DFT-LDA run on CsCl-type PdCu finished: atomic volume = 12.6 A^3/atom [expt.: volume = 13.34 Å³/atom (diffraction)]
MACE-MPA-0 (machine-learned potential) run on Ti3Te (Cmcm, #63) finished: atomic volume = 18.2 A^3/atom
r²SCAN run on CaMg7O8 (P3m1) finished: atomic volume = 12.4 A^3/atom
GGA-PBEsol run on CaLa2GeO (P4/mmm, #123) finished: atomic volume = 22.7 A^3/atom
BEEF-vdW run on ordered InAs0.4Sb0.6 (R3m, #160), (11-20)-plane biaxial strain: +1.5% finished: atomic volume = 35.2 A^3/atom
SevenNet-l3i5 (machine-learned potential) run on TaMoW3 (I4mm) finished: atomic volume = 16.4 A^3/atom
GGA-PBEsol run on MgB2Se2S2 (Cm, #8) finished: atomic volume = 18.3 A^3/atom
PET-MAD-S 1.6 (machine-learned potential) run on ordered GaAs0.25Sb0.75 (Pmm2, #25) finished: atomic volume = 27.3 A^3/atom